DFT results

CsAgF3 (Cmmm), neutral Cs vacancy, 30-atom cell, from the pure elements by PET-MAD-S 1.6 (machine-learned potential) (remark: doubtful) → energy of formation 5.52 eV
NbRhSb (F-43m, No. 216), (110) face, slab thickness = 8.7 Å by PBEsol → E_vac − E_CBM 4.45 eV
FeNi3P2 (C2/c, No. 15), (110) face, slab thickness = 13.5 Å by BEEF-vdW → WF 5.00 eV
SrAg4Ge2 (Cmmm, No. 65), (100) face, slab thickness = 11.0 Å by r2SCAN → mean nearest-neighbour (NN) spacing 2.678 Å, z_max − z_min of the slab's atomic positions 9.205 Å, shortest interatomic distance 2.397 Å
Au2SnSb2 (R-3m), neutral Cu interstitial, 35-atom cell, from the pure elements by WC (remark: doubtful: it includes the strain energy of another functional's geometry) → energy of formation 0.41 eV
TaNbRu4Rh2 (Pmm2, No. 25) by PBEsol+DMFT → maximum dynamically screened moment of a d shell in the paramagnetic state 0.179 Bohr magnetons, instantaneous d-shell moment (maximum over sites) 1.701 Bohr magnetons
KIrS2, thin film exposing the (11-20) face, thickness: approx. 11 Å, indexing: ordered cell, substitution: Cs for outermost K by WC → E_vac − E_CBM 2.18 eV
TaMoSe2Te2 (P3m1, No. 156) by SCAN+rVV10 (remark: doubtful) → max. atomic spin moment ms 0.563 Bohr magnetons
RbAg2Cl3 (Immm, No. 71) by HSE06 → average volume per atom 27.8 Å3/atom
AgHgSI (P212121, No. 19), Br_I center, on 1 of 8 sublattice sites by PBEsol → ΔE_sub -0.12 eV
Cu2SiS3 (Cmc21, No. 36), Pd_Cu center, on 1 of 12 sublattice sites by WC → computed E_LUMO − E_HOMO 0.000 eV
TaMoIr2 (P4/mmm, No. 123), Pt_Ir center, on 1 of 16 sublattice sites by MACE-MPA-0 (machine-learned potential) → ΔE_sub -0.24 eV
ZrTi3Te8, Bi_Te center (next to 3 Ti) in a sheet, on 1 of 24 sublattice sites by mBEEF (remark: doubtful) → WF 5.36 eV
Sr2MnGe2O7 melilite, S_O center (site 2 of 3), on 1 of 28 sublattice sites by PBE0 → computed widest DOS gap near the Fermi level EF 3.994 eV, computed E_LUMO − E_HOMO 3.994 eV, net spin magnetization integrated over the cell 20 Bohr magnetons, max. atomic spin moment ms 4.256 Bohr magnetons [observed: undoped Sr2MnGe2O7 (P-421m): band gap = 3.5 eV (powder, diffuse reflectance)]
FePbO3 (R-3, No. 148), atomically thin sheet, 2-layer-thick film by rev-vdW-DF2 (remark: doubtful) → WF 3.65 eV
Ni6Ag2CoCu3Sn4 (Cm, No. 8) by PET-OMat-S (machine-learned potential) → average volume per atom 14.2 Å3/atom
BaPdInSn2, thin film exposing the (100) face, thickness: approx. 10 Å, indexing: ordered cell, substitution: Cd for outermost In by r2SCAN (remark: doubtful) → density of states within about 0.2 eV of the Fermi energy 0.389 states/eV per atom
ScInN2 (C2/c, No. 15), O_N center (next to 3 In and 3 Sc), on 1 of 16 sublattice sites by MACE-MPA-0 (machine-learned potential) → ΔE_sub -2.98 eV
V5S4 (I4/m, No. 87), Ag_V center (12-fold site), on 1 of 15 sublattice sites by HSE06 → density of states within about 0.4 eV of the Fermi energy 0.429 states/eV per atom
Ca4ZnO5 (I4, No. 79), (110) face, slab thickness = 10.4 Å by LDA → E_vac − E_CBM 1.62 eV
CaY3Bi4 (P2/c, No. 13) by optB88-vdW → density of states within about 0.4 eV of the Fermi energy 0.437 states/eV per atom
LiYB4H16 (P-42m, No. 111), V_H⁰ center (site 2 of 3), vs. pure elements, 44 atoms/cell by r2SCAN+D3(BJ) → energy of formation 1.81 eV
SrAu6Si (R-3m, No. 166), (10-10) face, slab thickness = 7.7 Å by r2SCAN+rVV10 (remark: doubtful: it includes the strain energy of another functional's geometry) → surface energy 0.81 J m⁻²
ZnCd3As4O14 (P1) by LDA (remark: doubtful: it includes the strain energy of another functional's geometry) → E_form -1.45 eV/atom
manganese sulfide (I-4m2, No. 119), P_S center, on 1 of 16 sublattice sites by PBEsol (remark: doubtful) → net spin magnetization integrated over the cell 0.022 Bohr magnetons, max. atomic spin moment ms 3.743 Bohr magnetons
LaY3Sn4 (Cm, No. 8) by PBEsol → bulk modulus B0 69 GPa
Zr3S2Se4 (C2/m) by HSE06+D3(BJ) (remark: doubtful: it includes the strain energy of another functional's geometry) → E_form -1.63 eV/atom
MgZr2In5 (Pbam), Pb substituting for In (site 2 of 3), 1 in 20 by PET-OMat-S (machine-learned potential) → ΔE_sub 0.74 eV
PdAu3Al (C2/m, No. 12), Pd_Au⁰ center (next to 4 Al, 8 Au and 1 Pd), vs. pure elements, 30 atoms/cell by r2SCAN → energy of formation -0.74 eV
Ca2Pd6As3 (P31m, No. 157), Sc_Ca center, on 1 of 6 sublattice sites by HSE06 → density of states within about 0.4 eV of the Fermi energy 0.251 states/eV per atom
MoNb2W5 (Cmcm, No. 63) by r2SCAN → computed bandgap energy 0.00 eV
Hf2Rh6C (Fm-3m, No. 225), H_i⁰ center, vs. pure elements, 36 atoms/cell by mBEEF (remark: doubtful: it includes the strain energy of another functional's geometry) → energy of formation 0.47 eV